Calculated properties

| compound | symmetry | system | method | remark | result | measured |
|---|---|---|---|---|---|---|
| CaAuP (calcium gold phosphide) | P6_3/mmc | - | DFT (PBEsol) | - | net magnetization 0.00 μB per atom | - |
| Y4Mg3Ir2 intermetallic | P2/m | - | DFT (LDA) | - | G 26 GPa; E 68 GPa | - |
| pyrochlore La2Hf2O7 | - | - | r2SCAN, at 300 K with vibrations | - | equilibrium volume at 300 K (r2SCAN + phonons) 14.37 A^3/atom | - |
| SrZn2O3 | Cmc21 | - | a learned potential, harmonic, on a structure that the potential relaxed and DFT didn't | - | MLIP-predicted lowest ω_opt(Γ) (< 0 if imaginary) 87 cm-1; MLIP highest zone-center phonon frequency without the non-analytical correction 589 cm-1; lowest vibrational wavenumber among modes that double the unit cell (machine-learned force field, negative when imaginary) 17 cm-1; most negative phonon frequency (MLIP, 0 if no imaginary modes) 0 cm-1; phonon ω_max (MLIP) 612 cm-1; average phonon frequency from a machine-learning interatomic potential 298 cm-1 | - |
| ThPtSn | F-43m | - | r2SCAN+rVV10 | - | mean atomic volume 25.9 A^3/atom | - |
| Dy2PdGa3 intermetallic | Cm | - | DFT (r2SCAN) | 4f moments left out | net magnetization 0.00 μB per atom | - |
| Li2AgSn intermetallic | F-43m | - | r2SCAN, from the Fermi surface | - | average plasma frequency 6.66 eV | - |
| Y3Si5ON9 | Pbcm | - | hybrid DFT (HSE06) | - | computed energy band gap 3.82 eV | band gap = 4.0 eV (powder) |
| Zr2Ga intermetallic | I4/mcm | - | DFT (r2SCAN) | - | mass density 6.86 g/cm^3; energy above the lowest-energy combination of other phases -13 meV per atom; E_coh per atom 5.27 eV atom⁻¹; DOS at the Fermi level 0.85 per eV per atom | - |
| YSb3Se6 | P2_1/m | (001) face | r2SCAN+rVV10 | - | IP 5.54 eV | - |
| austinite CaZn(AsO4)(OH) | - | - | DD-RSH-CAM with spin-orbit coupling | - | computed energy band gap 7.09 eV | - |
| MnTeO3 | Pnma | - | r2SCAN+U | - | B0 86 GPa | - |
| hexagonal La2O2S | - | - | DD-r2SCANH with spin-orbit coupling | - | energy by which the lowest direct gap exceeds the band gap with the DD-r2SCANH functional 0.33 eV | - |
| NbVO4 | C2/m | - | r2SCAN+U | - | mass density 4.49 g/cm^3; energy above the lowest-energy combination of other phases -39 meV per atom | - |
| LaY2Mg2 intermetallic | I4/mmm | - | DFT (r2SCAN) | - | B0 38 GPa | - |
| Ba2ZnTeO6 | Fm-3m | - | an optimally tuned hybrid (PBE-based) | - | tuned fraction of short-range exact exchange 24.4 %; WF spread Ω for the orbital used to tune the hybrid 1.32 Å² | - |
| Zn2PI | Pna2_1 | - | DFT (r2SCAN) | - | heat of formation -0.45 eV atom⁻¹ | - |
| BiCuTe2 (bismuth copper telluride) | P3m1 | - | DFT (r2SCAN) | without spin-orbit coupling | computed energy band gap 0.73 eV | - |
| bcc Mo | - | - | DFT (r2SCAN) | - | net magnetization 0.00 μB per atom | - |
| La2GaN3 (lanthanum gallium nitride) | C2/c | temperature: 300 | DFT (r2SCAN) | - | κL along the highest-κ direction at 300 K (r2SCAN, BTE) 2.86 W/mK; average LTC at 300 K excluding isotope scattering, from r2SCAN Boltzmann transport calculations 2.71 W/mK; τ_4ph⁻¹/τ_tot⁻¹ for heat-carrying modes (r2SCAN-BTE, T = 300 K) 8.6 %; thermal-conductivity-weighted median phonon mean free path at 300 K from r2SCAN BTE calculations 30.9 nm; r2SCAN-BTE κl ∥ a at 300 K 2.72 W/mK; lattice thermal conductivity along the b axis at 300 K (BTE, r2SCAN) 2.60 W/mK | - |
| BaPdSi | P213 | - | DFT (PBEsol) | - | G 26 GPa; E 69 GPa | - |
| CaPdIn4 intermetallic | Cmcm | - | r2SCAN, from the Fermi surface | - | average plasma frequency 5.24 eV | - |
| Zr3C2Bi | P63/mmc | - | DFT (r2SCAN) | - | net magnetization 0.00 μB per atom | - |
| ordered Cs1.5Na0.5S | Ibam | - | strained cells' stresses (r2SCAN+rVV10) | - | longitudinal elastic stiffness given to AMSET 28 GPa | - |
| ordered MgSe0.5S0.5 | R3m | (01-18) face | DFT (r2SCAN) | - | surface energy per unit area 0.59 J/m^2 | - |
| AgMnVO4 (silver manganese vanadium oxide) | Pnma | - | Boltzmann equation in r2SCAN+U | - | mean relative phonon linewidth at 300 K (BTE, r2SCAN+U) 12.77 % | - |
| ordered Bi2Te2.5S0.5 | Cm | - | r2SCAN+D4 | without spin-orbit coupling | computed energy band gap 0.75 eV | - |
| BiGe4Te5 | R-3m | - | DFT (r2SCAN) | - | net magnetization 0.00 μB per atom | - |
| ordered SnTe0.875Se0.125 | R3m | - | DFT (r2SCAN) | - | B0 31 GPa | - |
| Zn2SnO4 (zinc tin oxide) | R-3 | - | hybrid DFT (HSE06) | - | computed energy band gap 2.87 eV | - |
| Mg5FeRh6 intermetallic | Immm | - | r2SCAN, from the optical spectrum | - | plasma frequency of the Drude term 4.61 eV | - |
| Ra3ZnO4 | R-3c | - | TASK | - | computed TASK band gap indirectness (E_dir − Eg) 0.00 eV | - |